Computed values

| formula | space group | system | experiment | functional | remark | result |
|---|---|---|---|---|---|---|
| trigonal MoSeTe | P-3m1 | freestanding sheet, layer number N = 1 | - | rev-vdW-DF2 | - | calculated band gap 1.3 eV |
| orthorhombic ZrTiSi2 | Pmn21 | Hf at the Ti position, on 1 of 8 sublattice sites | - | DFT-r2SCAN | - | density of states within about 0.4 eV of the Fermi level 0.337 states/eV per atom |
| wolframite-type ScTaO4 | P2/c | neutral Ta-on-Sc antisite, 24-atom cell | - | DFT-HSE06 | - | calculated widest gap near the Fermi level 4.521 eV; calculated gap between filled and empty levels 0.561 eV; net spin moment of the cell 2 μB; largest spin moment on one atom 0.613 μB |
| trigonal GaAlNAs | P3m1 | Be at the Al position, ε_biaxial = -1%, strain plane (0001) in the ordered-cell basis, doping level 1/9 | - | DFT-PBEsol | - | lattice constant a 3.525 Å; lattice constant c 5.973 Å; mean distance from the doped site to its nearest neighbour 1.683 Å; change in volume per atom -0.627 % |
| monoclinic Sn4S7Se | Pm | Sb at the Sn position (site 4 of 4), on 1 of 8 sublattice sites | - | PBE+D3(BJ) | - | substitution energy 1.0 eV |
| trigonal Pb3SSeTe | P3m1 | (11-20) surface plane, 4.3 Å thick film | - | DFT-PBEsol | - | electron affinity 3.3 eV |
| trigonal YPtIn | P31m | neutral Pt vacancy (next to 6 In and 3 Y), 27-atom cell, μi = μi(pure element) | - | DFT-PBEsol | - | defect formation energy 1.8 eV |
| tetragonal KNi2S2 | I4/mmm | (1 0 1) surface plane, 3.7 Å thick film | - | DFT-PBE | - | mean distance to the nearest neighbour 2.347 Å; distance between the film's outermost nuclei 2.446 Å; shortest distance between two atoms 2.127 Å |
| monoclinic YSc5N6 | P2/m | neutral Y-on-Sc antisite (site 2 of 3), 24 atoms/cell | - | DFT-r2SCAN | - | calculated widest gap near the Fermi level 0.345 eV; calculated gap between filled and empty levels 0.345 eV |
| L10 NiPt | P4/mmm | (1 1 0) surface plane, 15.4 Å thick film | - | MEAM (force field) | - | surface energy 2.2 J/m² |
| trigonal Pb2Bi2Te5 | P-3m1 | neutral Te-on-Bi antisite, 36-atom cell, μi = μi(pure element) | - | rVV10 | - | defect formation energy 1.0 eV |
| Sn2GeSiO8 | C2 | - | - | HSE06@PBE | - | calculated band gap 4.4 eV |
| triclinic Sn3Se2S4 | P-1 | freestanding sheet, N = 2 layers | - | PBEsol+D3 | doubtful | hole mass (harmonic mean over directions) 0.449 m_e |
| rhombohedral Al3InAsSb3 | R3m | - | - | DFT-HSE06 | doubtful: it includes the strain energy of another functional's geometry | energy of mixing from Al4AsSb3 and In4AsSb3 in the P-43m structure 7.757 meV/atom |
| zinc-blende ZnSe | F-43m | (110) surface, 10.0 Å film | bulk ZnSe (F-43m): band gap 2.58 eV (298 K) | rev-vdW-DF2 | - | calculated band gap 1.7 eV |
| monoclinic Zr4PtZn | C2/m | (1 0 0) surface plane, 5.4 Å thick film | - | DFT (LDA) | doubtful: the cell's symmetry or starting geometry may have kept it from a lower structure | density of states within about 0.2 eV of the Fermi level 1.467 states/eV per atom |
| wurtzite gallium arsenide | - | (10-10) surface plane, 6.9 Å thick film | GaAs (F-43m): surface energy 0.73 J/m² (single crystal, (110) face, indentation bend fracture) | revPBE+D3(BJ) | doubtful: it includes the strain energy of another functional's geometry | surface energy 0.8 J/m² |
| Ga3PAs2 | Imm2 | - | - | PBE+D3 | - | calculated band gap 0.7 eV |
| monoclinic SnSSe | C2/m | freestanding sheet, layer number N = 1 | - | PBE+D3(BJ) | - | cleavage energy 0.3 J/m² |
| chalcopyrite BeSiAs2 | - | (1 1 0) surface plane, 3.8 Å thick film | - | HSE06@PBE | - | electron affinity 4.0 eV |
| cassiterite (tin dioxide) | - | -0.8% biaxial strain in the (001) plane | unstrained SnO2 (P42/mnm): band gap 3.6 eV (300 K, optical) | DFT-PBEsol | - | calculated widest gap near the Fermi level 0.949 eV; calculated gap between filled and empty levels 0.949 eV |
| In5AlN6 | P31m | - | - | DFT-r2SCAN | - | density 6.488 g/cm³; mean distance to the nearest neighbour 2.044 Å; lattice constant a 6.013 Å; lattice constant c 5.601 Å; mean distance from In to its 4 nearest neighbours 2.165 Å |
| Hf2Se3S | - | freestanding sheet | - | DFT-PBE | doubtful: the cell and its end members may not have kept one structure | energy of mixing from HfS2 and HfSe2 as such sheets 1.514 meV/atom |
| monoclinic MgCdSe2 | Cm | - | - | PET-OMAD-S (machine-learned potential) | - | volume 27 Å³ per atom |
| trigonal Cd3HgSTe3 | P3m1 | - | - | SevenNet-0 (machine-learned potential) | - | bulk modulus 35 GPa |
| monoclinic strontium zinc tungstate | P21/c | (0 1 0) surface plane, 5.6 Å thick film | - | DFT-PBEsol | - | electron affinity 2.1 eV |
| alpha-quartz SiO2 | P3221 | B substituting for Si, 1 in 9 | - | DFT-r2SCAN | - | net spin moment of the cell 1 μB; largest spin moment on one atom 0.230 μB |
| Al4PAsSb2 | Cm | - | - | DFT-PBEsol | - | energy of formation -0.2 eV per atom |
| monoclinic Mg2CdZnO4 | Cm | (0 1 0) surface plane, 6.7 Å thick film | - | DFT-HSE06 | - | ionization potential 6.8 eV |
| rhombohedral Co6Cu | R-3m | - | - | EAM (force field) | - | volume 11 Å³ per atom |
| orthorhombic HfSnO4 | Cmmm | (1 0 0) surface plane, 10.1 Å thick film | - | HSE06@PBE | - | ionization potential 8.5 eV |
| cubic Fe3Sn | Fm-3m | (1 1 0) surface plane, 8.4 Å thick film | - | rev-vdW-DF2 | doubtful: it includes the strain energy of another functional's geometry | surface energy 1.7 J/m² |